Simulation summary

alpha-SmB3O6 by GGA-PBEsol -> mean atomic volume 10 Å^3/atom; vs experiment: volume = 10.00 Å³/atom (diffraction)
cubic ordered Ba0.5Sr0.5Hf0.5Ti0.5O3 (#216) by r²SCAN -> mean atomic volume 13 Å^3/atom
hexagonal VReS4 (#187), -1.5% (0001) biaxial strain by PBE+D3(BJ) -> lattice parameter a 3.086 Å, unit-cell edge length c 11.48 Å, theoretical density 6.406 g/cm3, mean nearest-neighbor separation 2.357 Å, shortest Re nearest-neighbour distance 2.396 Å, longest Re bond length in the first coordination shell 2.396 Å
monoclinic Na2HfWO6 (#5) by PET-OMat-S (machine-learned potential) -> wavenumber of the lowest-lying optical phonon at the Brillouin zone centre (negative if imaginary) 92.25 cm⁻¹
orthorhombic KZnMnF6 (#74) by r²SCAN -> magnetic moment 0.0 Bohr magnetons per atom
orthorhombic TiWO4 (#65) by GGA-PBE -> mean atomic volume 11 Å^3/atom
tetragonal ordered Ba0.5Ca0.5F2 (#123), +2% (001) biaxial strain by DFT-LDA -> mean atomic volume 16 Å^3/atom
trigonal Ga3Al3P2As4 (#156), strained +2.25% in shear between [1-100] and [0001] by GLLB-SC (remark: doubtful) -> electron effective mass m* 0.13 m_e
CdPbO2, 2D sheet by MS2 (remark: doubtful) -> electron affinity (EA) 2.5 eV
LuInN2 (P4/mmm) by GGA-PBE -> computed energy band gap 0.0 eV
rhombohedral Cs6OCl4 (#167) by DFT-LDA -> electron effective mass m* 0.36 m_e
monoclinic Pb3Sn (#12) by GGA-PBEsol -> wavenumber of the lowest-lying optical phonon at the Brillouin zone centre (negative if imaginary) 22.58 cm⁻¹